First-principles data

Task: estimate the GGA-PBEsol result for orthorhombic BaMgC4 in Cmmm.
Answer: volume 19.1 Å³ per atom

Task: estimate the r2SCAN meta-GGA result for Zn4S3O in P-43m.
Answer: volume 17.4 Å³ per atom

Q: What does MACE-MPA-0 (machine-learned potential) give for D022 TaPt3 in I4/mmm?
A: The volume is 15.9 Å³ per atom.
When TaPt3 (Pmmn) is measured, the volume is 15.39 Å³/atom (diffraction).

Task: estimate the r2SCAN meta-GGA result for orthorhombic ordered In0.5Al0.5Sb in Pmm2.
Answer: volume 32.2 Å³ per atom

Task: estimate the PET-OMat-S (machine-learned potential) result for hexagonal tin carbide (SnC) in P63mc.
Answer: volume 16.4 Å³ per atom

Q: What does HSE06 hybrid DFT give for cubic LiMoOsAl in F-43m (+1.2% biaxial strain parallel to (001))?
A: The volume is 13.7 Å³ per atom.

Q: What does r2SCAN meta-GGA give for tetragonal Hf2PtPd in P4/mmm?
A: The volume is 18.1 Å³ per atom.

Task: estimate the PET-OMAD-S (machine-learned potential) result for rhombohedral ordered In0.375Ga0.625Sb in R3m.
Answer: volume 30.8 Å³ per atom

Task: estimate the HISS+SOC result for CaPbSO6 in P312.
Answer: volume 12.1 Å³ per atom

Q: What does GGA-PBEsol give for monoclinic ordered GaP0.25Sb0.75 in Cm (-1.6% biaxial strain parallel to (001))?
A: The volume is 25.7 Å³ per atom.

Q: What does HSE06 hybrid DFT give for orthorhombic ordered NbAs0.25P0.75 in Pmm2 (-3% biaxial strain parallel to (001))?
A: The volume is 15.6 Å³ per atom.

Task: estimate the GGA-PBEsol result for orthorhombic La2In3Ge in Pmm2.
Answer: volume 26.6 Å³ per atom

Q: What does r2SCAN meta-GGA give for hexagonal Zr3Pb in P63/mmc?
A: The volume is 22.9 Å³ per atom.

Task: estimate the r2SCAN meta-GGA result for monoclinic K2ScSbTe3S in Pm (-1.2% [001] uniaxial strain).
Answer: volume 31.9 Å³ per atom

Task: estimate the r²SCAN+D3(BJ) result for trigonal HfMoTiN3 in P-3m1.
Answer: volume 10.3 Å³ per atom

Q: What does SevenNet-0 (machine-learned potential) give for tetragonal Ac2NOBr in I-4m2?
A: The volume is 25.1 Å³ per atom.

Q: What does r2SCAN meta-GGA give for Sr2Zn4InGaGe2 in Amm2?
A: The volume is 21.0 Å³ per atom.

Task: estimate the AM05 result for hexagonal ZrGa2 in P6/mmm.
Answer: volume 17.2 Å³ per atom
Experiment gives ZrGa2 (Cmmm) a volume of 17.69 Å³/atom (diffraction).

Task: estimate the GGA-PBEsol result for rhombohedral Zn6HgS6Se in R3m.
Answer: volume 20.4 Å³ per atom

Q: What does r2SCAN meta-GGA give for ThCr2Si2-type BaZn2P2?
A: The volume is 21.3 Å³ per atom.
In the lab, it shows a volume of 21.37 Å³/atom (diffraction).

Task: estimate the GGA-PBEsol result for NaCl-type gallium telluride.
Answer: volume 24.4 Å³ per atom
Measurements on GaTe (C2/m) find a volume of 29.94 Å³/atom (diffraction).

Task: estimate the DFT-LDA result for TiZnSi in Cmcm.
Answer: volume 14.2 Å³ per atom

Q: What does vdW-DF-cx give for tetragonal magnesium acetylide (MgC2) in P42/mnm?
A: The volume is 12.8 Å³ per atom.

Q: What does r²SCAN+rVV10 give for orthorhombic SrPb2SiCl2 in Immm?
A: The volume is 30.8 Å³ per atom.

Task: estimate the HSE06 hybrid DFT result for orthorhombic ordered Hf0.5Zr0.25Ti0.25N in Pmmm.
Answer: volume 11.1 Å³ per atom

Q: What does r2SCAN meta-GGA give for hexagonal TaNiGe in P-62m?
A: The volume is 14.1 Å³ per atom.

Task: estimate the GGA-PBEsol result for orthorhombic Cu2MnTiS2Se2 in Fmm2 (remark: not the ground state).
Answer: volume 20.0 Å³ per atom

Q: What does rVV10 give for 1T-hafnium diselenide in P-3m1?
A: The volume is 25.8 Å³ per atom.

Q: What does LDA+U give for rhombohedral MgLa2GeO6 in R-3?
A: The volume is 11.3 Å³ per atom.

Task: estimate the HSE06 hybrid DFT result for cubic V6AlGe in Pm-3.
Answer: volume 13.3 Å³ per atom

Q: What does GGA-PBEsol give for rhombohedral CaPdAs2O6 in R3?
A: The volume is 15.0 Å³ per atom.

Task: estimate the r²SCAN+SOC result for MAX-phase Zr2InN (+0.75% biaxial strain parallel to (0001)).
Answer: volume 17.6 Å³ per atom